Calculated properties

We ran DFT-r2SCAN on MgY2Rh2 in Immm (pressurized to 3 GPa) (remark: without LO-TO splitting) and found that its highest phonon wavenumber at q = 0 (without LO–TO splitting) is 331 1/cm. We ran DFT-r2SCAN on BaMg2Ge2 in I4/mmm and found that its average volume per atom is 24.7 Å³/atom. Measurements on it find a volume of 24.71 Å³/atom (diffraction). When LaAuSO2 in P21 (-3.6% biaxial strain in the (001) plane) is calculated with DFT-PBEsol, the E_strained − E_unstrained is 14.83 meV atom⁻¹ and the mean in-plane stress σ_∥ (positive = tensile) is -3.444 GPa. We ran DFT-PBEsol on ordered Cs0.5K2.5Bi in P3m1 (remark: without LO-TO splitting) and found that its highest phonon wavenumber at q = 0 (without LO–TO splitting) is 119 1/cm. When Hf4N in Cmmm is calculated with DFT-r2SCAN (remark: without LO-TO splitting), the highest phonon wavenumber at q = 0 (without LO–TO splitting) is 529 1/cm. When Ca4TeSeF4 in Cmmm is calculated with WC, the computed band gap E_g is 2.10 eV. We ran DSH on CaBiO2I in I4mm (same cell size and shape as PbBiO2I) and found that its computed minimum direct band gap is 3.426 eV and its median energy of optical transitions is 7.501 eV. We ran GFN1-xTB (tight binding) on MgGa4O7 in C2/c (pressurized to 6 GPa) and found that its average volume per atom is 12.2 Å³/atom. When Mo2NiSi2 in P4/mbm is calculated with r²SCAN-L, the computed band gap E_g is 0.00 eV. We ran DFT-r2SCAN on KBeP in P-6m2 (remark: doubtful) and found that its directional harmonic mean hole mass ⟨1/m_h*⟩⁻¹ is 0.445 m_0. We ran MACE-MPA-0 (machine-learned potential) on CaLaPrZn in I4/mmm and found that its K_0 is 28 GPa. When TiCu2 in P6/mmm is calculated with HISS, the near-Fermi-level density of states (DOS, window half-width ≈ 0.4 eV) is 0.545 states/eV per atom.